Benchmark for C18H14F4I2N2S2 (P-1)

Volume: calculated: r2SCAN+rVV10 12.43 Å³/atom | lab: 13.04 Å³/atom (180 K, diffraction)